Computed values

SnGe₂ (P-3m1), -1% (0001) biaxial strain | rVV10 | density of states within about 0.2 eV of the Fermi energy: 0.059 states/eV per atom
TiTa₂Si₆ (C222) | PET-MAD-S 1.6 (machine-learned potential) | isotropic shear modulus μ (Hill approximation): 133.5 GPa | isotropic Young's modulus in the Voigt–Reuss–Hill (VRH) scheme: 310.9 GPa | Voigt-Reuss-Hill Poisson ratio ν_VRH: 0.165 | polycrystalline longitudinal sound velocity: 6.629 km s⁻¹ | shear sound speed (polycrystalline): 4.200 km s⁻¹ | elastic Debye temperature θD: 569.3 K
ScPdP (F-43m) | MS2 | calculated lowest direct band-gap energy E_dir: 1.129 eV
Cs₂Ag₂Cd₂Te₃Se (C2) | DFT (r2SCAN) | avg. NN distance at the Ag site (8 neighbors): 3.054 Å
BCl₃ (P6₃/m), pressure: 1 GPa | HSE06+D3 | calculated bandgap energy: 6.0 eV
Ag3SbO4 (P-43n), -1% uniaxial strain along [110] | HSE12 (remark: doubtful) | calculated bandgap energy: 1.2 eV
BaV₂PdO₈ (P-3), +2% (11-20) biaxial strain | vdW-DF2 | average volume per atom: 16 Å3/atom
Hf₃Zn (P4/mmm) | hybrid DFT (HSE06) (remark: without LO-TO splitting) | highest Γ-point phonon frequency: 166 cm⁻¹
CaHgSe₂ (R-3m) | DFT (LDA) | calculated lowest direct band-gap energy E_dir: 0.735 eV
CaIn2B2O7 (R32), at 2 GPa | HISS | calculated lowest direct band-gap energy E_dir: 5.479 eV
SrMgInZn (R3m) | MACE-MPA-0 (machine-learned potential) (remark: without LO-TO splitting) | highest Γ-point phonon frequency: 226 cm⁻¹
Sc₃AuGa₂ (P4/mmm) | DFT (r2SCAN) | ρ0λ along c: 29.76 10⁻¹⁶ Ω m²
Hf₃NbN₄ (Pmm2) | SevenNet-0 (machine-learned potential) | E_form: -1.4 eV/atom
delafossite PdCoO₂, +1.6% (10-10) biaxial strain | PET-OMat-S (machine-learned potential) (remark: without LO-TO splitting) | highest Γ-point phonon frequency: 653 cm⁻¹ [observed: unstrained PdCoO2 (delafossite, R-3m): highest zone-centre phonon 730 cm⁻¹ (single crystal)]
ZnSiN₂ (I-42d), +3% (110) biaxial strain | DFT (PBEsol) (remark: without LO-TO splitting) | highest Γ-point phonon frequency: 832 cm⁻¹
Ta₂SiB (P6₃/mmc) | DFT (PBEsol) | B0: 217 GPa
KInSe2 (I-4m2) | DFT (PBEsol) | hole conductivity effective mass (directional harmonic mean): 0.911 mₑ | isotropic shear modulus μ (Hill approximation): 13.01 GPa | isotropic Young's modulus in the Voigt–Reuss–Hill (VRH) scheme: 34.10 GPa | C11: 70.03 GPa | C12: 7.49 GPa
RbNaZnO₂ (C2/c) | DFT (PBEsol) | E_form: -1.4 eV/atom
RbAg2YCl6 (R-3), on the lattice of KAg2YCl6 | evGW@r2SCAN | calculated lowest direct band-gap energy E_dir: 6.491 eV
CaAu2AgZn2 (P-3m1) | HSE03 | calculated bandgap energy: 0.0 eV
CuGa2AsS2 (I-4m2) | PET-MAD-S 1.6 (machine-learned potential) | maximum zone-centre phonon frequency ω_max of the modelled cell: 334.0 cm⁻¹
KPbSeI (R3m) | DFT (PBEsol) | conduction-band effective mass: 0.47 mₑ
LaSc₂NSe₂ (P-3m1) | HISS | average volume per atom: 19 Å3/atom
GaAl2N3 (Imm2), at 20 GPa | DFT (r2SCAN) (remark: without LO-TO splitting) | highest Γ-point phonon frequency: 817 cm⁻¹